When MgZnO2 [R-3m] (-3% uniaxial strain along [0001]) is calculated with GW (G₀W₀@PBE), the calculated smallest direct gap is 5.014 eV. Experiment gives MgZnO2 (alloy, P63mc) a band gap of 4.5 eV (film).

When ordered Sn0.5Ge0.5Se0.25Te0.75 [Cm] (uniaxial strain ε = +0.75% along [001]) is calculated with r2SCAN, the calculated smallest direct gap is 0.617 eV.

When Ga3AlO6 [Cm] (+1.5% uniaxial strain along [001], other dimensions held) is calculated with PBE, the calculated smallest direct gap is 2.384 eV. In experiments on Al0.5Ga1.5O3 (alloy, monoclinic beta, C2/m), the band gap is 5.15 eV (film, XPS energy loss onset).

When HfO2 [P42/nmc] (-2% uniaxial strain along [001]) is calculated with GW (G₀W₀@PBE), the calculated smallest direct gap is 6.183 eV. As measured, unstrained HfO2 (phase not stated) has a smallest direct gap of 5.9 eV.

We ran PBEsol on zinc-blende MgS and found that its calculated smallest direct gap is 3.329 eV.

We ran r2SCAN on HfZrO4 [P-4m2] and found that its calculated smallest direct gap is 4.771 eV.

When ordered Ge0.25Si0.75 [Pmc21] (+4.5% shear deformation between [001] and [100]) is calculated with WC (remark: doubtful: the gap is so narrow that the bands may be crossed or inverted), the calculated smallest direct gap is 0.238 eV.

When BaCaZrTiO6 [F-43m] is calculated with PBE, the calculated smallest direct gap is 2.385 eV.

We ran PBEsol on LuNbO4 [P-4m2] and found that its calculated smallest direct gap is 1.976 eV.

When SnPtS4 [P2/m] (-0.5% biaxial strain in the (100) plane) is calculated with GW (G₀W₀@PBE), the calculated smallest direct gap is 1.796 eV.

We ran r2SCAN0 on CuAu-ordered Ga2SbAs [P-4m2] and found that its calculated smallest direct gap is 1.246 eV. Measurements on GaAs0.5Sb0.5 (alloy, F-43m) find a band gap of 0.81 eV.

We ran HSE06@PBE on 1T-HfSe2 (uniaxial strain ε = +0.8% along [11-20]) and found that its calculated smallest direct gap is 2.261 eV. When unstrained HfSe2 (1T, P-3m1) is measured, the smallest direct gap is 2.02 eV (reflectivity).